We ran HSE06@PBE on SnGeSi$_{4}$N$_{8}$ (Pm, no. 6) ((001) biaxial strain, ε = +1.5%) and found that its calculated smallest direct gap is 4.122 eV.
We ran DFT-PBEsol on γ-TaNO (uniaxially strained by +1.5% along [010]) and found that its calculated smallest direct gap is 2.374 eV. Measurements on unstrained TaNO (C2/m) find a smallest direct gap of 2.59 eV (powder, optical).
When La$_{3}$Ti$_{2}$N$_{3}$O$_{4}$ (I$\bar{4}$m2, no. 119) (pressurized to 4 GPa) is calculated with PBEsol0, the calculated smallest direct gap is 2.863 eV.
We ran DFT-HSE06 on Mg6CdZnO8 (P4/mmm) (+2% uniaxial strain along [001]) and found that its calculated smallest direct gap is 4.910 eV.